DFT results

cubic SnS2 (space group Fd-3m), -1% uniaxial strain along [110] / HSEsol / calculated smallest valence-to-conduction band gap at the same k-point: 2.037 eV [measured: unstrained SnS2 (P-3m1): smallest direct gap 2.88 eV (optical measurement)]
rhombohedral ordered Mg0.5Zn0.5Se (space group R3m) / HSE06+D3(BJ)-ATM+SOC / calculated smallest valence-to-conduction band gap at the same k-point: 2.626 eV
tetragonal Ag2FCl (space group P4/mmm) / PW91 / calculated smallest valence-to-conduction band gap at the same k-point: 2.316 eV
rhombohedral Li2TaNbO6 (space group R3), +2.4% uniaxial strain along [0001] / LDA / calculated smallest valence-to-conduction band gap at the same k-point: 3.360 eV